- barium bismuth oxide (BaBi2O) [No. 164]: r2SCAN meta-GGA atomic volume 32 Å³/atom
- CaGa2O4 [Pna21]: r2SCAN meta-GGA atomic volume 13 Å³/atom [measured: volume 12.69 Å³/atom (diffraction)]
- ordered ZnI0.5Br2.5 [No. 5]: r2SCANh atomic volume 35 Å³/atom
- magnesium niobium nitride (MgNbN2) [No. 194]: r2SCAN meta-GGA atomic volume 10 Å³/atom